Relaxed structures from a DFT study of I on C's site in C (Fd-3m)

They can include metastable forms and reference structures, such as a clean host or a free molecule. Learned potentials proposed many of the starting structures, and made any amorphous part.

A periodic cell (C127I, charge +3), relaxed in HSE06:
128
Lattice="7.1195 -7.1195 0 7.1195 0 7.1195 0 -7.1195 7.1195" pbc="T T T"
C 4.865 -3.974 1.338
C 3.15 -2.258 1.34
C 6.478 -5.596 1.524
C 1.532 -0.649 1.538
C 3.991 -4.892 2.225
C 2.229 -3.131 2.227
C 7.566 -8.516 2.285
C 5.724 -6.674 2.282
C 6.676 -7.566 3.138
C 4.865 -5.779 3.144
C 8.454 -5.788 3.136
C 3.118 -4.006 3.112
C 6.672 -3.974 3.144
C 1.345 -2.259 3.146
C 4.899 -2.225 3.112
C 3.15 -0.453 3.146
C 7.56 -10.235 4.002
C 5.778 -8.46 4.01
C 9.349 -8.459 4.019
C 4.005 -6.678 4.002
C 7.564 -6.676 4.02
C 2.229 -4.891 3.986
C 5.782 -4.892 4.017
C 4.007 -3.115 4.003
C 6.676 -9.342 4.895
C 4.898 -7.564 4.895
C 8.457 -7.567 4.902
C 3.15 -5.777 4.859
C 6.675 -5.784 4.902
C 10.232 -5.786 4.895
C 1.345 -3.972 4.859
C 4.899 -4.005 4.893
C 8.454 -4.007 4.895
C 6.672 -2.256 4.862
C 3.118 -2.225 4.893
C 4.866 -0.451 4.861
C 7.565 -11.953 5.72
C 2.285 -6.667 5.72
C 5.778 -10.227 5.777
C 9.349 -10.218 5.779
C 4.009 -8.459 5.779
C 7.562 -8.452 5.785
C 11.11 -8.457 5.78
C 5.787 -6.677 5.785
C 9.341 -6.673 5.785
C 4.021 -4.891 5.778
C 7.565 -4.898 5.785
C 5.782 -3.129 5.78
C 1.532 -5.582 6.467
C 6.478 -0.634 6.481
C 6.675 -11.1 6.671
C 4.898 -9.342 6.673
C 8.457 -9.336 6.671
C 3.139 -7.563 6.675
C 6.677 -7.563 6.674
C 10.227 -7.566 6.671
C 4.905 -5.784 6.671
C 8.454 -5.787 6.674
C 11.99 -5.784 6.672
C 3.15 -3.972 6.665
C 6.675 -4.014 6.672
C 10.232 -4.007 6.673
C 4.866 -2.256 6.667
C 8.453 -2.248 6.675
I 7.576 -13.794 7.562
C 5.724 -11.956 7.563
C 9.405 -11.953 7.554
C 4.005 -10.235 7.56
C 7.563 -10.218 7.561
C 11.124 -10.234 7.565
C 2.285 -8.516 7.571
C 5.787 -8.452 7.56
C 9.341 -8.452 7.563
C 12.843 -8.513 7.561
C 4.021 -6.675 7.562
C 7.564 -6.675 7.562
C 11.107 -6.675 7.562
C 5.787 -4.898 7.564
C 9.341 -4.898 7.561
C 7.563 -3.131 7.563
C 8.453 -11.102 8.449
C 3.139 -5.787 8.45
C 6.675 -9.336 8.452
C 10.232 -9.343 8.451
C 4.905 -7.566 8.453
C 8.454 -7.563 8.45
C 11.99 -7.565 8.452
C 6.677 -5.786 8.45
C 10.227 -5.784 8.453
C 4.897 -4.008 8.451
C 8.457 -4.014 8.454
C 6.676 -2.249 8.453
C 11.129 -12.011 9.346
C 5.782 -10.221 9.345
C 9.346 -10.228 9.345
C 12.897 -10.242 9.347
C 4.021 -8.459 9.346
C 7.565 -8.452 9.339
C 11.115 -8.46 9.347
C 5.787 -6.673 9.339
C 9.341 -6.676 9.339
C 7.562 -4.897 9.339
C 9.405 -13.802 9.405
C 7.557 -11.956 9.402
C 10.234 -11.124 10.232
C 8.454 -9.342 10.229
C 12.012 -9.346 10.233
C 6.675 -7.565 10.223
C 10.232 -7.564 10.23
C 4.897 -5.786 10.229
C 8.457 -5.783 10.223
C 6.676 -4.007 10.229
C 11.124 -13.791 11.123
C 9.346 -12.011 11.129
C 12.897 -12.009 11.114
C 7.566 -10.234 11.122
C 11.121 -10.235 11.122
C 5.782 -8.457 11.108
C 9.346 -8.458 11.115
C 7.563 -6.673 11.105
C 12.012 -11.123 12.01
C 10.234 -9.345 12.011
C 8.453 -7.562 11.988
C 6.675 -5.784 11.987
C 12.843 -13.794 12.843
C 7.557 -8.513 12.842
C 11.114 -12.009 12.897
C 9.346 -10.241 12.898

A periodic cell (C127I, charge +2, net moment 1 μB), relaxed in HSE06:
128
Lattice="7.1195 -7.1195 0 7.1195 0 7.1195 0 -7.1195 7.1195" pbc="T T T"
C 4.855 -3.961 1.341
C 3.147 -2.256 1.34
C 1.58 -0.642 1.535
C 6.465 -5.49 1.57
C 3.984 -4.884 2.234
C 2.226 -3.127 2.233
C 7.589 -8.508 2.284
C 5.725 -6.631 2.289
C 6.682 -7.549 3.132
C 8.453 -5.777 3.137
C 3.109 -4.004 3.121
C 4.892 -2.22 3.116
C 4.855 -5.768 3.158
C 6.672 -3.958 3.159
C 1.342 -2.258 3.153
C 3.146 -0.445 3.151
C 7.559 -10.237 4.013
C 9.345 -8.456 4.023
C 5.782 -8.448 4.007
C 3.993 -6.67 4.015
C 7.564 -6.666 4.021
C 2.219 -4.892 4.001
C 5.775 -4.883 4.026
C 3.999 -3.113 4.009
C 6.675 -9.336 4.897
C 4.895 -7.557 4.898
C 8.455 -7.56 4.904
C 3.126 -5.782 4.882
C 6.672 -5.778 4.905
C 10.234 -5.781 4.898
C 1.331 -3.984 4.88
C 4.888 -4.005 4.901
C 8.454 -4.002 4.898
C 6.672 -2.263 4.854
C 3.109 -2.225 4.9
C 4.856 -0.446 4.858
C 7.555 -11.972 5.748
C 2.254 -6.673 5.75
C 5.779 -10.22 5.782
C 9.338 -10.225 5.788
C 4.008 -8.451 5.782
C 11.104 -8.457 5.78
C 7.561 -8.447 5.789
C 5.784 -6.67 5.789
C 9.341 -6.669 5.789
C 4.004 -4.893 5.789
C 7.563 -4.893 5.788
C 5.775 -3.13 5.779
C 6.473 -0.67 6.392
C 1.465 -5.641 6.535
C 6.669 -11.095 6.679
C 4.895 -9.336 6.676
C 8.453 -9.333 6.677
C 3.133 -7.563 6.679
C 6.674 -7.558 6.677
C 10.228 -7.561 6.674
C 4.898 -5.781 6.677
C 8.453 -5.781 6.677
C 12.003 -5.783 6.679
C 3.126 -3.986 6.678
C 6.672 -4.009 6.673
C 10.234 -4.003 6.676
C 4.855 -2.262 6.665
C 8.454 -2.242 6.672
C 12.845 -8.513 7.528
I 7.457 -13.866 7.645
C 9.374 -11.973 7.568
C 5.723 -11.932 7.581
C 4 -10.228 7.566
C 7.56 -10.214 7.568
C 11.113 -10.238 7.566
C 2.292 -8.511 7.575
C 5.784 -8.446 7.565
C 9.34 -8.446 7.566
C 4.014 -6.671 7.567
C 7.562 -6.67 7.565
C 11.112 -6.667 7.563
C 5.784 -4.893 7.566
C 9.341 -4.893 7.564
C 7.565 -3.126 7.562
C 12.005 -7.548 8.444
C 6.682 -2.237 8.445
C 8.45 -11.094 8.461
C 6.671 -9.33 8.458
C 10.234 -9.336 8.453
C 4.9 -7.561 8.457
C 8.453 -7.558 8.454
C 3.132 -5.783 8.458
C 6.674 -5.782 8.454
C 10.227 -5.778 8.457
C 4.895 -4.002 8.453
C 8.455 -4.009 8.456
C 11.128 -12.006 9.347
C 9.347 -10.22 9.348
C 12.902 -10.231 9.343
C 7.563 -8.446 9.342
C 11.124 -8.447 9.343
C 5.784 -6.669 9.342
C 9.34 -6.67 9.342
C 7.561 -4.893 9.342
C 9.41 -13.8 9.405
C 7.552 -11.924 9.417
C 5.776 -10.211 9.353
C 4.016 -8.455 9.351
C 10.236 -11.117 10.235
C 8.454 -9.337 10.232
C 12.017 -9.336 10.231
C 6.671 -7.562 10.226
C 10.234 -7.557 10.231
C 4.895 -5.781 10.232
C 8.453 -5.781 10.229
C 6.675 -4.001 10.232
C 11.12 -13.789 11.124
C 9.347 -12.006 11.132
C 12.898 -12.006 11.116
C 7.563 -10.23 11.126
C 11.124 -10.227 11.123
C 5.776 -8.457 11.107
C 9.347 -8.452 11.115
C 7.561 -6.672 11.109
C 12.015 -11.117 12.013
C 10.236 -9.339 12.012
C 8.451 -7.566 11.99
C 6.669 -5.783 11.991
C 12.845 -13.804 12.829
C 7.553 -8.521 12.82
C 11.121 -12.007 12.903
C 9.348 -10.237 12.901

A periodic cell (C127I, charge +1), relaxed in HSE06:
128
Lattice="7.1195 -7.1195 0 7.1195 0 7.1195 0 -7.1195 7.1195" pbc="T T T"
I 7.383 -6.814 0.595
C 4.851 -3.956 1.339
C 3.151 -2.259 1.337
C 1.628 -0.643 1.534
C 6.467 -5.437 1.571
C 3.983 -4.88 2.236
C 2.229 -3.129 2.235
C 7.612 -8.508 2.284
C 5.725 -6.606 2.29
C 6.687 -7.543 3.127
C 8.456 -5.774 3.132
C 3.106 -4.005 3.123
C 4.892 -2.219 3.115
C 4.851 -5.758 3.163
C 6.674 -3.953 3.163
C 1.349 -2.262 3.157
C 3.15 -0.442 3.154
C 7.562 -10.241 4.017
C 9.348 -8.458 4.024
C 5.787 -8.443 4.003
C 3.989 -6.666 4.019
C 7.567 -6.663 4.018
C 2.215 -4.895 4.008
C 5.772 -4.878 4.028
C 3.997 -3.114 4.01
C 6.674 -2.267 4.849
C 6.676 -9.335 4.895
C 4.896 -7.556 4.895
C 8.456 -7.559 4.903
C 3.114 -5.787 4.893
C 6.673 -5.776 4.903
C 10.236 -5.78 4.897
C 1.325 -3.995 4.891
C 4.885 -4.006 4.903
C 8.456 -4.001 4.896
C 3.106 -2.227 4.902
C 4.853 -0.443 4.854
C 7.55 -11.988 5.765
C 5.781 -10.219 5.781
C 9.334 -10.231 5.791
C 11.103 -8.46 5.777
C 4.01 -8.449 5.781
C 7.562 -8.446 5.787
C 2.236 -6.678 5.766
C 5.784 -6.669 5.787
C 9.343 -6.668 5.787
C 3.997 -4.896 5.792
C 7.565 -4.891 5.786
C 5.773 -3.131 5.775
C 6.475 -0.672 6.34
C 1.422 -5.681 6.577
C 6.666 -11.094 6.681
C 4.895 -9.335 6.675
C 8.452 -9.333 6.677
C 3.133 -7.566 6.679
C 6.675 -7.557 6.676
C 10.23 -7.56 6.673
C 4.897 -5.781 6.677
C 8.455 -5.78 6.676
C 12.01 -5.782 6.678
C 3.114 -3.997 6.683
C 6.673 -4.008 6.671
C 10.237 -4.002 6.675
C 4.851 -2.268 6.656
C 8.458 -2.239 6.669
C 12.845 -8.514 7.504
C 9.356 -11.989 7.573
C 5.724 -11.917 7.589
C 4.001 -10.228 7.567
C 7.56 -10.214 7.568
C 11.109 -10.243 7.562
C 2.304 -8.51 7.579
C 5.784 -8.446 7.565
C 9.342 -8.446 7.565
C 4.013 -6.671 7.567
C 7.564 -6.669 7.564
C 11.116 -6.665 7.561
C 5.784 -4.892 7.564
C 9.343 -4.892 7.564
C 7.567 -3.123 7.559
C 12.011 -7.542 8.439
C 6.688 -2.232 8.439
C 8.45 -11.093 8.465
C 6.671 -9.329 8.459
C 10.236 -9.334 8.452
C 4.9 -7.561 8.457
C 8.454 -7.558 8.454
C 3.132 -5.784 8.461
C 6.675 -5.781 8.453
C 10.23 -5.777 8.456
C 4.896 -4 8.452
C 8.457 -4.008 8.455
C 11.129 -12.005 9.345
C 9.348 -10.217 9.345
C 12.906 -10.227 9.339
C 7.563 -8.446 9.342
C 11.128 -8.442 9.338
C 5.784 -6.669 9.341
C 9.342 -6.669 9.342
C 7.562 -4.892 9.342
C 9.422 -13.804 9.403
C 7.548 -11.909 9.417
C 5.773 -10.208 9.356
C 4.017 -8.457 9.352
C 10.238 -11.115 10.233
C 8.456 -9.336 10.232
C 12.021 -9.332 10.227
C 6.671 -7.563 10.226
C 10.237 -7.556 10.23
C 4.896 -5.78 10.231
C 8.452 -5.782 10.229
C 6.676 -4 10.231
C 11.121 -13.791 11.124
C 9.348 -12.005 11.129
C 12.901 -12.005 11.115
C 7.562 -10.229 11.126
C 11.127 -10.225 11.12
C 5.774 -8.46 11.105
C 9.349 -8.45 11.113
C 7.561 -6.672 11.11
C 12.017 -11.116 12.012
C 10.238 -9.338 12.01
C 8.45 -7.569 11.989
C 6.667 -5.785 11.991
C 12.846 -13.812 12.816
C 7.55 -8.521 12.805
C 11.126 -12.007 12.903
C 9.349 -10.235 12.9

A periodic cell (C127I, net moment 1 μB), relaxed in HSE06 with forces of up to 0.21 eV/Å left:
128
Lattice="7.1195 -7.1195 0 7.1195 0 7.1195 0 -7.1195 7.1195" pbc="T T T"
C 4.909 -3.974 1.341
C 3.165 -2.254 1.32
C 6.584 -5.617 1.488
C 1.583 -0.562 1.535
C 7.62 -8.49 2.249
C 4.028 -4.907 2.213
C 2.255 -3.134 2.209
C 5.782 -6.664 2.25
C 6.717 -7.568 3.11
C 4.907 -5.804 3.123
C 8.519 -5.804 3.135
C 3.14 -4.033 3.093
C 6.724 -4.021 3.12
C 1.368 -2.254 3.118
C 4.924 -2.291 3.063
C 3.223 -0.469 3.175
C 7.605 -10.235 3.991
C 5.822 -8.46 3.994
C 9.385 -8.482 4.007
C 4.037 -6.689 3.992
C 7.611 -6.69 4.005
C 2.259 -4.907 3.983
C 5.819 -4.922 3.998
C 4.026 -3.162 3.98
C 6.71 -2.337 4.801
C 6.716 -9.345 4.885
C 4.932 -7.575 4.885
C 8.501 -7.582 4.892
C 3.169 -5.804 4.861
C 6.716 -5.806 4.889
C 10.316 -5.818 4.92
C 1.39 -3.974 4.863
C 4.925 -4.047 4.878
C 8.507 -4.036 4.89
C 3.113 -2.29 4.878
C 4.939 -0.741 4.891
C 7.665 -11.923 5.734
C 2.296 -6.663 5.737
C 9.376 -10.255 5.773
C 5.826 -10.225 5.78
C 11.085 -8.593 5.761
C 4.038 -8.46 5.777
C 7.606 -8.463 5.779
C 5.824 -6.692 5.778
C 9.393 -6.697 5.783
C 4.044 -4.922 5.774
C 7.606 -4.92 5.777
C 5.804 -3.177 5.759
C 5.968 -0.598 5.907
C 1.533 -5.621 6.541
C 8.445 -2.228 6.645
C 6.727 -11.092 6.679
C 8.498 -9.353 6.668
C 4.932 -9.345 6.669
C 3.157 -7.568 6.67
C 6.716 -7.578 6.669
C 10.278 -7.597 6.652
C 4.936 -5.806 6.669
C 8.498 -5.804 6.667
C 12.054 -5.697 6.718
C 3.167 -4.02 6.677
C 6.706 -4.036 6.659
C 10.261 -3.997 6.668
C 4.852 -2.336 6.663
I 7.437 -14.033 7.394
C 12.803 -8.487 7.46
C 11.161 -6.674 7.541
C 7.581 -3.125 7.536
C 9.422 -11.998 7.567
C 5.779 -11.924 7.617
C 11.146 -10.29 7.57
C 4.036 -10.235 7.56
C 7.611 -10.228 7.566
C 2.296 -8.49 7.576
C 5.825 -8.464 7.56
C 9.386 -8.47 7.558
C 4.05 -6.69 7.566
C 7.604 -6.691 7.559
C 5.823 -4.92 7.56
C 9.374 -4.901 7.551
C 10.272 -9.368 8.449
C 8.494 -7.581 8.447
C 12.024 -7.571 8.422
C 10.264 -5.794 8.435
C 8.482 -4.012 8.435
C 6.693 -2.229 8.4
C 8.501 -11.129 8.454
C 6.715 -9.353 8.451
C 4.939 -7.582 8.453
C 3.182 -5.803 8.472
C 6.714 -5.804 8.45
C 4.937 -4.036 8.46
C 5.819 -10.257 9.329
C 9.389 -10.251 9.344
C 12.939 -10.236 9.322
C 4.052 -8.483 9.338
C 7.603 -8.471 9.34
C 11.152 -8.463 9.329
C 5.828 -6.698 9.348
C 9.375 -6.685 9.33
C 7.596 -4.901 9.329
C 9.469 -13.816 9.425
C 7.612 -11.998 9.377
C 11.183 -12.043 9.366
C 10.286 -11.144 10.239
C 8.496 -9.368 10.225
C 12.053 -9.347 10.218
C 6.699 -7.596 10.23
C 10.266 -7.577 10.219
C 8.483 -5.793 10.216
C 6.714 -3.998 10.215
C 4.967 -5.818 10.269
C 5.805 -8.596 11.037
C 9.412 -12.043 11.137
C 12.958 -11.996 11.118
C 7.616 -10.292 11.1
C 11.164 -10.236 11.119
C 9.373 -8.463 11.107
C 7.587 -6.673 11.115
C 11.248 -13.857 11.202
C 12.057 -11.116 12.01
C 10.265 -9.347 12.006
C 8.468 -7.57 11.976
C 6.768 -5.696 12.008
C 7.494 -8.48 12.75
C 11.162 -11.996 12.912
C 9.365 -10.235 12.893
C 13.164 -13.455 13.117

A periodic cell (C127I, charge -1, net moment 2 μB), relaxed in HSE06 with forces of up to 0.26 eV/Å left:
128
Lattice="7.1195 -7.1195 0 7.1195 0 7.1195 0 -7.1195 7.1195" pbc="T T T"
C 4.906 -3.976 1.333
C 3.159 -2.256 1.312
C 6.571 -5.614 1.483
C 1.576 -0.566 1.521
C 4.031 -4.908 2.215
C 2.257 -3.136 2.213
C 7.628 -8.491 2.264
C 5.783 -6.663 2.262
C 4.917 -2.301 3.042
C 6.723 -7.566 3.115
C 4.906 -5.802 3.13
C 8.514 -5.804 3.128
C 3.143 -4.033 3.097
C 6.722 -4.025 3.113
C 1.378 -2.254 3.128
C 3.212 -0.466 3.159
C 7.613 -10.236 4
C 5.824 -8.459 4
C 9.395 -8.481 4.013
C 4.032 -6.687 4.001
C 7.613 -6.689 4.008
C 2.262 -4.905 3.988
C 5.819 -4.919 4.003
C 4.03 -3.16 3.982
C 6.698 -2.339 4.784
C 4.931 -0.725 4.825
C 6.72 -9.344 4.889
C 4.931 -7.575 4.89
C 8.507 -7.58 4.894
C 3.164 -5.803 4.871
C 6.717 -5.804 4.892
C 10.316 -5.82 4.911
C 1.402 -3.968 4.873
C 4.927 -4.039 4.887
C 8.503 -4.036 4.887
C 3.133 -2.28 4.892
C 7.675 -11.916 5.743
C 2.283 -6.666 5.746
C 6.029 -0.518 5.682
C 5.827 -10.224 5.783
C 9.389 -10.249 5.779
C 11.12 -8.565 5.769
C 4.034 -8.46 5.779
C 7.611 -8.462 5.782
C 5.824 -6.69 5.781
C 9.4 -6.697 5.783
C 4.043 -4.919 5.779
C 7.606 -4.918 5.779
C 5.813 -3.161 5.766
C 1.508 -5.645 6.569
C 8.432 -2.233 6.646
C 6.73 -11.09 6.68
C 8.505 -9.35 6.671
C 4.93 -9.346 6.668
C 3.15 -7.57 6.671
C 6.718 -7.577 6.669
C 10.294 -7.592 6.653
C 4.935 -5.804 6.671
C 8.501 -5.804 6.667
C 12.055 -5.702 6.71
C 3.168 -4.021 6.683
C 6.709 -4.031 6.663
C 10.257 -4 6.665
C 4.895 -2.302 6.694
I 7.367 -14.098 7.368
C 11.178 -6.688 7.543
C 7.579 -3.127 7.546
C 9.415 -12.004 7.569
C 5.778 -11.928 7.613
C 11.153 -10.285 7.568
C 4.032 -10.237 7.557
C 7.613 -10.228 7.565
C 12.801 -8.589 7.644
C 2.286 -8.489 7.574
C 5.824 -8.463 7.558
C 9.394 -8.469 7.559
C 4.045 -6.691 7.563
C 7.608 -6.69 7.558
C 5.823 -4.918 7.562
C 9.378 -4.905 7.554
C 6.715 -9.353 8.447
C 4.936 -7.582 8.448
C 8.499 -7.581 8.445
C 6.716 -5.803 8.448
C 10.274 -5.801 8.436
C 8.484 -4.015 8.438
C 8.499 -11.132 8.454
C 10.274 -9.368 8.454
C 12.025 -7.598 8.462
C 3.176 -5.805 8.47
C 4.939 -4.037 8.466
C 6.685 -2.257 8.46
C 5.815 -10.262 9.318
C 9.387 -10.252 9.342
C 4.045 -8.487 9.327
C 7.605 -8.469 9.335
C 5.828 -6.696 9.34
C 9.38 -6.686 9.332
C 7.599 -4.901 9.331
C 9.457 -13.823 9.41
C 7.603 -12.004 9.368
C 11.181 -12.043 9.363
C 12.947 -10.257 9.356
C 11.142 -8.463 9.355
C 10.284 -11.144 10.239
C 8.495 -9.369 10.222
C 12.051 -9.352 10.235
C 6.698 -7.595 10.216
C 10.259 -7.579 10.232
C 8.487 -5.79 10.213
C 6.717 -4.005 10.229
C 4.967 -5.814 10.261
C 5.792 -8.606 11
C 9.408 -12.044 11.133
C 12.96 -11.991 11.119
C 7.611 -10.293 11.094
C 11.159 -10.237 11.127
C 9.369 -8.462 11.108
C 7.591 -6.66 11.107
C 11.239 -13.856 11.171
C 12.056 -11.116 12.013
C 10.258 -9.347 12.01
C 8.468 -7.567 11.963
C 6.783 -5.655 12.003
C 7.449 -8.443 12.703
C 11.159 -11.999 12.912
C 9.354 -10.235 12.896
C 13.169 -13.425 13.088

A periodic cell (C127I, charge -1), relaxed in HSE06 with forces of up to 0.19 eV/Å left:
128
Lattice="7.1195 -7.1195 0 7.1195 0 7.1195 0 -7.1195 7.1195" pbc="T T T"
C 4.922 -3.999 1.335
C 3.173 -2.262 1.328
C 6.595 -5.693 1.457
C 1.529 -0.576 1.505
C 4.037 -4.916 2.22
C 2.262 -3.142 2.223
C 7.621 -8.509 2.282
C 5.779 -6.678 2.28
C 4.907 -2.315 3.026
C 6.717 -7.579 3.139
C 4.911 -5.804 3.141
C 8.512 -5.811 3.132
C 3.149 -4.037 3.104
C 6.725 -4.036 3.112
C 1.38 -2.258 3.14
C 3.196 -0.471 3.144
C 7.612 -10.236 4.006
C 5.818 -8.468 4.017
C 9.396 -8.483 4.019
C 4.035 -6.691 4.008
C 7.612 -6.693 4.017
C 2.267 -4.902 3.99
C 5.822 -4.918 4.013
C 4.033 -3.163 3.984
C 6.675 -2.319 4.769
C 4.898 -0.722 4.79
C 6.719 -9.349 4.901
C 4.928 -7.578 4.902
C 8.508 -7.583 4.9
C 3.17 -5.799 4.873
C 6.719 -5.804 4.9
C 10.31 -5.822 4.912
C 1.41 -3.961 4.875
C 4.932 -4.031 4.896
C 8.503 -4.031 4.901
C 3.141 -2.28 4.897
C 7.681 -11.904 5.74
C 2.285 -6.663 5.742
C 5.823 -10.231 5.789
C 9.396 -10.244 5.782
C 11.127 -8.555 5.769
C 4.029 -8.466 5.786
C 7.611 -8.464 5.789
C 5.824 -6.691 5.788
C 9.399 -6.698 5.788
C 4.048 -4.913 5.783
C 7.608 -4.915 5.787
C 5.825 -3.144 5.773
C 1.515 -5.636 6.561
C 6.734 -11.095 6.683
C 4.929 -9.352 6.674
C 8.508 -9.351 6.675
C 3.144 -7.58 6.675
C 6.718 -7.579 6.675
C 10.295 -7.594 6.656
C 4.936 -5.803 6.675
C 8.502 -5.806 6.672
C 12.051 -5.709 6.703
C 3.182 -4.005 6.685
C 6.719 -4.022 6.67
C 10.273 -4.021 6.668
C 4.93 -2.261 6.696
C 8.521 -2.307 6.725
I 7.367 -14.128 7.291
C 11.178 -6.693 7.55
C 5.787 -11.953 7.609
C 9.421 -11.999 7.566
C 4.042 -10.253 7.563
C 11.173 -10.26 7.573
C 7.615 -10.232 7.568
C 2.295 -8.529 7.585
C 5.823 -8.469 7.559
C 9.396 -8.467 7.562
C 12.865 -8.515 7.649
C 4.04 -6.694 7.562
C 7.608 -6.691 7.561
C 5.827 -4.912 7.562
C 9.381 -4.913 7.561
C 7.606 -3.135 7.567
C 6.717 -9.359 8.447
C 4.931 -7.584 8.445
C 8.5 -7.581 8.447
C 6.716 -5.8 8.447
C 10.277 -5.807 8.443
C 8.499 -11.138 8.455
C 10.275 -9.365 8.46
C 12.02 -7.595 8.486
C 3.17 -5.806 8.467
C 4.942 -4.031 8.467
C 8.484 -4.03 8.458
C 6.699 -2.261 8.476
C 5.82 -10.276 9.315
C 9.384 -10.253 9.347
C 4.044 -8.494 9.325
C 7.603 -8.469 9.331
C 5.824 -6.695 9.33
C 9.381 -6.688 9.335
C 7.602 -4.904 9.336
C 9.432 -13.827 9.395
C 7.609 -12.031 9.361
C 11.177 -12.042 9.363
C 12.944 -10.254 9.36
C 11.136 -8.467 9.367
C 10.281 -11.144 10.242
C 8.49 -9.366 10.227
C 12.045 -9.356 10.246
C 6.692 -7.591 10.198
C 10.254 -7.581 10.244
C 8.493 -5.779 10.207
C 6.717 -4.003 10.229
C 4.964 -5.815 10.256
C 5.761 -8.617 10.969
C 9.404 -12.042 11.137
C 12.957 -11.983 11.117
C 7.613 -10.284 11.102
C 11.152 -10.239 11.135
C 9.353 -8.462 11.124
C 7.598 -6.628 11.077
C 11.219 -13.856 11.155
C 8.449 -7.532 11.943
C 12.051 -11.119 12.017
C 10.25 -9.352 12.024
C 6.792 -5.628 11.994
C 7.269 -8.267 12.553
C 6.043 -7.576 12.663
C 11.16 -12.01 12.914
C 9.37 -10.25 12.927
C 13.147 -13.402 13.062

A periodic cell (C127I, charge -2, net moment 1 μB), relaxed in HSE06 with forces of up to 0.25 eV/Å left:
128
Lattice="7.1195 -7.1195 0 7.1195 0 7.1195 0 -7.1195 7.1195" pbc="T T T"
C 4.892 -3.977 1.319
C 3.15 -2.224 1.318
C 1.449 -0.525 1.408
C 6.583 -5.642 1.48
C 4.004 -4.874 2.219
C 2.233 -3.099 2.208
C 7.624 -8.461 2.284
C 5.758 -6.575 2.338
C 6.699 -7.525 3.147
C 8.468 -5.76 3.105
C 3.121 -3.992 3.086
C 6.7 -3.961 3.118
C 1.349 -2.212 3.122
C 4.909 -2.209 3.093
C 3.123 -0.416 3.091
C 4.891 -5.733 3.162
C 7.579 -10.21 3.993
C 5.803 -8.433 4.016
C 9.326 -8.439 3.969
C 4.022 -6.644 4.008
C 7.58 -6.644 4.014
C 2.241 -4.873 3.983
C 5.793 -4.864 4
C 3.997 -3.109 3.962
C 4.909 -4.006 4.848
C 3.036 -2.238 4.809
C 4.784 -0.483 4.816
C 6.689 -9.329 4.895
C 4.914 -7.541 4.896
C 8.461 -7.544 4.888
C 3.157 -5.761 4.868
C 6.689 -5.753 4.895
C 10.242 -5.773 4.883
C 1.357 -3.953 4.865
C 8.473 -3.985 4.883
C 6.698 -2.212 4.872
C 10.969 -8.515 5.633
C 7.626 -11.945 5.714
C 2.299 -6.628 5.741
C 5.771 -3.14 5.697
C 5.803 -10.23 5.785
C 9.341 -10.211 5.752
C 4.029 -8.438 5.782
C 7.573 -8.435 5.781
C 9.343 -6.658 5.78
C 5.801 -6.648 5.782
C 4.028 -4.866 5.765
C 7.573 -4.862 5.781
C 12.518 -7.044 5.999
C 4.767 -2.274 6.42
C 1.54 -5.596 6.547
C 8.497 -2.234 6.648
C 6.7 -11.117 6.668
C 4.916 -9.332 6.669
C 8.462 -9.329 6.664
C 12.63 -8.273 6.704
C 10.209 -7.577 6.659
C 3.15 -7.54 6.668
C 6.689 -7.542 6.67
C 4.915 -5.753 6.665
C 8.46 -5.761 6.667
C 11.943 -5.832 6.708
C 6.668 -3.966 6.657
C 10.256 -4.006 6.665
C 3.155 -3.949 6.662
I 7.253 -14.01 7.149
C 9.411 -11.946 7.538
C 11.151 -10.176 7.515
C 5.764 -11.983 7.575
C 4.02 -10.224 7.556
C 7.577 -10.216 7.556
C 2.284 -8.471 7.566
C 5.8 -8.435 7.558
C 9.341 -8.438 7.556
C 7.573 -6.651 7.56
C 11.088 -6.666 7.619
C 4.03 -6.647 7.556
C 5.799 -4.861 7.553
C 9.347 -4.877 7.561
C 7.559 -3.072 7.553
C 13.078 -8.238 7.972
C 8.483 -11.092 8.442
C 6.691 -9.323 8.447
C 10.268 -9.302 8.436
C 4.916 -7.541 8.446
C 6.686 -5.758 8.446
C 3.145 -5.749 8.438
C 4.922 -3.954 8.431
C 8.454 -3.98 8.438
C 8.462 -7.544 8.451
C 10.22 -5.771 8.467
C 6.72 -2.203 8.545
C 12.013 -7.473 8.624
C 9.366 -13.77 9.327
C 11.152 -11.981 9.331
C 5.795 -10.213 9.331
C 9.373 -10.203 9.33
C 4.021 -8.436 9.328
C 7.574 -8.429 9.342
C 5.8 -6.65 9.341
C 9.351 -6.655 9.343
C 7.574 -4.873 9.336
C 7.576 -11.961 9.363
C 12.928 -10.215 9.359
C 11.13 -8.424 9.383
C 10.259 -11.101 10.226
C 8.48 -9.318 10.222
C 6.686 -7.537 10.237
C 10.246 -7.545 10.243
C 4.92 -5.759 10.23
C 8.477 -5.774 10.215
C 6.681 -3.983 10.228
C 12.032 -9.33 10.25
C 11.116 -13.773 11.091
C 9.358 -11.996 11.114
C 12.953 -12.009 11.131
C 7.58 -10.206 11.107
C 11.15 -10.228 11.133
C 5.783 -8.437 11.107
C 9.375 -8.432 11.112
C 7.59 -6.639 11.118
C 6.793 -5.69 11.936
C 12.042 -11.134 12.022
C 10.261 -9.334 12.012
C 8.501 -7.558 11.985
C 7.669 -8.512 12.842
C 11.135 -12.031 12.908
C 9.379 -10.242 12.901
